Calculated properties

With r2SCAN, we obtain for the (102) face of AgAs4GaSi2 [#82] a surface energy of 0.62 J/m².
With r2SCAN, we obtain for Al3C7Hf4Zr [#194] an energy of formation of -0.80 eV per atom.
With r2SCAN, we obtain for FeMnSi4 [#123] (remark: the magnetic order is undecided) a largest atomic moment of 0.74 μB, a magnetisation of 0.14 T, a size of the spin polarisation at Fermi level of 37 % and a lead of parallel spins over the best other order of 3 meV per magnetic atom.
With r2SCAN, we obtain for the (211) surface of Ta3NbTc4 [Im-3m] a surface energy of 3.34 J/m².
In experiments on MgSe (phase not stated), the cohesive energy is 662 kJ/mol (heats of formation). In experiments on MgSe (rock salt, Fm-3m), the density is 4.21 g/cm³. Calculations on MgSe [#194] with r2SCAN+rVV10 yield a density of 4.22 g/cm³, an energy above competing phases of -716 meV/atom and a cohesive energy of 3.73 eV/atom.
Calculations on Na2AlTaO5 [Cc] with r2SCAN yield a computed band gap of 3.25 eV.
With r2SCAN, we obtain for Cu3Ge5P6 [#217] a net moment of 0.00 μB per atom.
Measurements on Li2CuSn (F-43m) find a volume of 15.49 Å³/atom (diffraction). With r2SCAN, we obtain for Li2CuSn [F-43m] a volume of 15.3 Å³ per atom.
Calculations on Gd2O6W [#19] with derived from displacements and Berry phases for the dielectric response (r2SCAN) yield a mean frequency of the polar vibrations of 189 cm⁻¹.
With r2SCAN, we obtain for C3SiTi2 [#160] a bulk modulus of 237 GPa.
Calculations on Ti6IrNbO16 [C2/m] with r2SCAN yield a bulk modulus of 236 GPa.
Calculations on F12GeS2 [#58] with optB86b-vdW yield a volume of 14.1 Å³ per atom.
Calculations on Ho3Mn2Ni7 [#166] (double counting: fixed, bands: r2scan, kelvin: 600) with r2SCAN+DMFT at 600 K with a fixed double counting yield a resistivity's change with a tenth of the assumed scattering rate of 8 %, a paramagnet's power factor at 600 K by DMFT of 0.4 μW/(cm K²) and a paramagnet's electronic thermal conductivity at 600 K by DMFT of 10.6 W/(m K).
With r2SCAN, we obtain for C5Mo3V3 [#8] a bulk modulus of 252 GPa.
With isotropic Eliashberg theory in r2SCAN, we obtain for AgBe2Cu3 [#44] (spin-orbit: if heavy) a superconducting temperature by isotropic Eliashberg theory in r2SCAN, with any correction for spin-orbit coupling of 0.1 K.
With DD-r2SCANH with spin-orbit coupling, we obtain for HgGaF5 [C2/c] a computed band gap of 6.88 eV.